How well do first-principles methods describe HfRe2 (P63/mmc)?

Band gap: calculated: rSCAN 0.00 eV; vdW-DF-C09 0.00 eV; rev-vdW-DF2 0.00 eV; DFT (r2SCAN) 0.00 eV; LDA (VWN) 0.00 eV; AM05 0.00 eV; optB88-vdW 0.00 eV; WC 0.00 eV; DFT (PBE) 0.00 eV; DFT (LDA) 0.00 eV; DFT (PBEsol) 0.00 eV | lab: 0 eV (C14, a metal, no gap)
Debye temperature: calculated: DFT (r2SCAN) 278 K | lab: 294 K (calorimetric, low-temperature specific heat)
Lattice constant c: calculated: DFT (r2SCAN) 8.592 Å; DFT (PBE) 8.629 Å; DFT (PBEsol) 8.562 Å | lab: 8.584 Å (C14); 8.6 Å (C14)